First-principles data

Task: estimate the r2SCAN+rVV10 result for La$_{3}$N$_{2}$ (C2/m, #12).
Answer: V/N 22.3 Å3/atom

Task: estimate the BEEF-vdW result for NbFeAl (Cmcm, #63).
Answer: V/N 14.5 Å3/atom

Q: What does r2SCAN+U give for MnGa$_{7}$Mo$_{8}$O$_{32}$ (Fmm2, #42)?
A: The V/N is 10.6 Å3/atom.

Experimentally, Mn3WO6 (R-3) has a volume of 11.96 Å³/atom (diffraction).
Task: estimate the r2SCAN+U result for Mn3WO6 (R-3).
Answer: V/N 11.9 Å3/atom